{"formula": "Cs2KRhCl6", "sg": "Fm-3m, cubic", "xc": "r²SCAN", "computed smallest direct gap [eV]": 2.060}
{"formula": "Al2Se5", "sg": "C2/m", "case": "-3% uniaxial strain along [010], other dimensions held", "xc": "DD-r2SCANH", "remark": "doubtful: the step to a band edge, which was taken from another method's bands, may not hold here", "computed smallest direct gap [eV]": 2.561}
{"formula": "wurtzite BN", "observed": "BN (hexagonal (h-BN), P63/mmc): smallest direct gap 6.4 eV (film, 300 K, photocurrent spectroscopy)", "xc": "DD-RSH-CAM", "computed smallest direct gap [eV]": 11.17}
{"formula": "AgCuGa2O4", "sg": "P-6m2, hexagonal", "case": "(0001) biaxial strain, ε = -3.6%", "xc": "r2SCANh", "computed smallest direct gap [eV]": 2.643}
{"formula": "Co2SbAsSe2", "sg": "P21", "xc": "SOGGA11-X", "computed smallest direct gap [eV]": 3.284}
{"formula": "CaLaAgTe3", "sg": "P21/m, monoclinic", "xc": "HSE06", "computed smallest direct gap [eV]": 1.496}
{"formula": "Ca2PtSe", "sg": "P4/mmm, tetragonal", "case": "lattice fixed to that of Ba2PtSe", "xc": "RS-DDH", "computed smallest direct gap [eV]": 1.486}
{"formula": "NaRhSSe", "sg": "R3m, rhombohedral", "xc": "PBEsol", "computed smallest direct gap [eV]": 0.713}
{"formula": "CuC2NH2Br", "sg": "P-1, triclinic", "case": "(010) biaxial strain, ε = -2.4%", "xc": "HSE06+D3(BJ)", "computed smallest direct gap [eV]": 2.472}
{"formula": "HfNb3O6", "sg": "R-3, rhombohedral", "xc": "DD-r2SCANH", "computed smallest direct gap [eV]": 2.615}
{"formula": "AuRhS2", "sg": "R-3m, rhombohedral", "xc": "HSE06", "computed smallest direct gap [eV]": 2.415, "hole mass (harmonic mean over directions) [m_e]": 0.811}
{"formula": "In2PbF4", "sg": "I4/mmm, tetragonal", "xc": "r2SCAN+rVV10", "computed smallest direct gap [eV]": 2.224}
{"formula": "KLiGa2S4", "sg": "I-4, tetragonal", "xc": "PBE0", "computed smallest direct gap [eV]": 4.409}
{"formula": "cubic KTaO3", "case": "applied [001]–[110] shear of +5.4%", "observed": "unstrained KTaO3 (Pm-3m): smallest direct gap 4.15 eV (295 K, spectroscopic ellipsometry)", "xc": "r²SCAN", "computed smallest direct gap [eV]": 3.034}
{"formula": "ZnSiN2", "sg": "P3m1, trigonal", "case": "+1.5% strain along [11-20], no Poisson relaxation", "xc": "r²SCAN", "computed smallest direct gap [eV]": 1.060}
{"formula": "chalcopyrite CuGaSe2", "observed": "band gap 1.65 eV (optical absorption)", "xc": "LC-ωPBE+SOC", "computed smallest direct gap [eV]": 5.725}
{"formula": "AuBr3", "sg": "P-1, triclinic", "case": "pressurized to 3 GPa", "xc": "r2SCAN+D3(BJ)-ATM", "computed smallest direct gap [eV]": 0.911}
{"formula": "Mg2AgGaTe4", "sg": "I-42m", "xc": "HSE06", "computed smallest direct gap [eV]": 2.123}
{"formula": "Cs2AcLaS3O", "sg": "Pm, monoclinic", "xc": "SCAN+rVV10", "computed smallest direct gap [eV]": 2.795}
{"formula": "ZrSn2S2Se4", "sg": "P3m1, trigonal", "case": "uniaxially strained by +1.2% along [0001]", "xc": "HSEsol", "computed smallest direct gap [eV]": 1.565}
{"formula": "GeSi3", "sg": "R3m, rhombohedral", "xc": "evGW@r2SCAN", "computed smallest direct gap [eV]": 2.005}
{"formula": "CdIn2SnO6", "sg": "R-3, rhombohedral", "xc": "HSE06", "computed smallest direct gap [eV]": 2.521}
{"formula": "Sr2LaTaO6", "sg": "C2/m, monoclinic", "case": "lattice fixed to that of Ba2LaTaO6", "xc": "PBEsol", "computed smallest direct gap [eV]": 3.778}
{"formula": "2H-CuGaO2", "sg": "P63/mmc", "observed": "CuGaO2 (Pna21): band gap 1.47 eV (powder, diffuse reflectance absorption edge)", "xc": "PBEsol", "computed smallest direct gap [eV]": 1.649}